Simulation summary

germanium carbide (P-6m2, no. 187), atomically thin sheet, 1-layer by DFT (LDA) => electron affinity 3.06 eV
TaNb (Cmmm, no. 65), (100)-oriented surface, thickness t = 8.2 Å by DFT-PBE => work function 3.63 eV
β-gallium oxide (C2/m, no. 12), (100)-oriented surface, thickness t = 11.9 Å by optB88-vdW => electron affinity 5.12 eV; vs expt.: electron affinity = 4 eV (single crystal, (100) face, photoemission spectroscopy)
VTiSi₄ (Pm, no. 6) by DFT-PBEsol => density of states within about 0.4 eV of the Fermi level 0.505 states/eV per atom
SnSi2CGe2 (Imm2), (100) surface, 3.6 Å film by DFT-PBE => ionization energy 4.75 eV
Ge2SSe (P21/m) by optB86b-vdW => hole mass (harmonic mean over directions) 0.407 m_e
NiHf, film with its surfaces parallel to the (001) planes, ≈8-Å-thick layer by DFT (LDA) => density of states within about 0.2 eV of the Fermi level 0.849 states/eV per atom
Ge₂MnTe₄ (R3m, no. 160) by DFT (LDA) (remark: doubtful: it includes the strain energy of another functional's geometry) => energy of formation -0.04 eV/atom
VMo₂WS₆O₂ (Cm, no. 8) by PBE+D3(BJ) => mean distance from S to its 3 nearest neighbours 2.386 Å, mean distance from O to its 3 nearest neighbours 2.027 Å
titanium diselenide, Sc dopant on a Ti site in a sheet, x_Sc = 14.3% by DFT (r2SCAN) => work function 6.03 eV
Sn2WMoS8 (Pmm2) by rVV10 => density of states within about 0.4 eV of the Fermi level 0.367 states/eV per atom
HfZrN2 (P4/mmm), (110) surface, 9.1 Å film by DFT-PBE => density of states within about 0.2 eV of the Fermi level 0.434 states/eV per atom
BaSrTi2O6 (Cm) by DFT-PBEsol => lattice constant a 5.588 Å, lattice constant b 5.578 Å, lattice constant c 7.883 Å
beta-manganese monoboride, (001)-oriented surface, thickness t = 6.1 Å by DFT-PBEsol => mean distance to the nearest neighbour 1.916 Å, distance between the film's outermost nuclei 4.910 Å, shortest distance between two atoms 1.706 Å
FeCrAs₂ (Pmc2₁, no. 26), (010)-oriented surface, thickness t = 18.1 Å by DFT-PBEsol => net moment 0.63 μB/atom
B33 NiZr by EAM (force field) (remark: doubtful: it relaxed to a cell whose proportions differ from the given one's by over 8%) => volume 15.8 Å³/atom; vs expt.: volume = 16.65 Å³/atom (diffraction)
Y2Al3SnSi (Cm), (010) surface, 10.3 Å film by DFT-PBEsol => mean distance to the nearest neighbour 2.723 Å, distance between the film's outermost nuclei 9.070 Å, shortest distance between two atoms 2.525 Å
AlBN₂, film with its surfaces parallel to the (11-20) planes, thickness ≈ 9 Å, indexed as {110} in the underlying cubic cell, Sb substituted for the outermost N by GLLB-SC => computed band gap 2.38 eV
ferroelectric lithium niobate by DFT (r2SCAN) => hole mass (harmonic mean over directions) 1.941 m_e
Al₄In₄Sc₃YN₁₂ (P3m1, no. 156) by DFT (r2SCAN) => mean electron mass 0.58 m_e
diamond (carbon), (111)-oriented surface, hydrogen-terminated film, 10.3 Å thick by HSE03 => ionization energy 3.99 eV
iron platinum (R-3m, no. 166), (11-20)-oriented surface, thickness t = 4.0 Å by SevenNet-l3i5 (machine-learned potential) => surface energy 2.10 J/m2
TaMo₂WN₄ (P-6m2, no. 187), neutral vacant N site (next to 3 Mo and 3 Ta), 32-atom cell, chemical potentials of the pure elements by DFT-PBEsol => defect formation energy 3.26 eV
t-hafnium oxide, (100)-oriented surface, thickness t = 8.9 Å by HSE06@PBE => computed smallest direct gap 4.978 eV; vs expt.: bulk HfO2 (phase not stated): smallest direct gap = 5.9 eV
TiVO4 (I-4m2) by MACE-MPA-0 (machine-learned potential) (remark: without LO-TO splitting) => top optical phonon 463 cm-1
titanium monosilicide, film with its surfaces parallel to the (010) planes, ≈8-Å-thick layer by AM05 => density of states within about 0.2 eV of the Fermi level 0.829 states/eV per atom
ScAgS₂ (R3m, no. 160), (11-20)-oriented surface, thickness t = 5.6 Å by DFT-PBE => surface energy 0.51 J/m2
MgGe₃O₄ (Amm2, no. 38) by DFT (LDA) => volume 13.7 Å³/atom
Mg2SnS3 (P-3m1), (10-10) surface, 6.6 Å film by HSE06@PBE => electron affinity 3.27 eV
Au₅Mo (P-3m1, no. 164) by DFT-PBE => energy of formation 0.28 eV/atom
bismuth oxychloride, atomically thin sheet by DFT-PBEsol => electron affinity 4.64 eV
Bi₄NbTa₃ (C2, no. 5) by DFT-PBEsol => density of states within about 0.4 eV of the Fermi level 0.345 states/eV per atom, energy of mixing from NbBi and TaBi in the I41md structure -1.549 meV/atom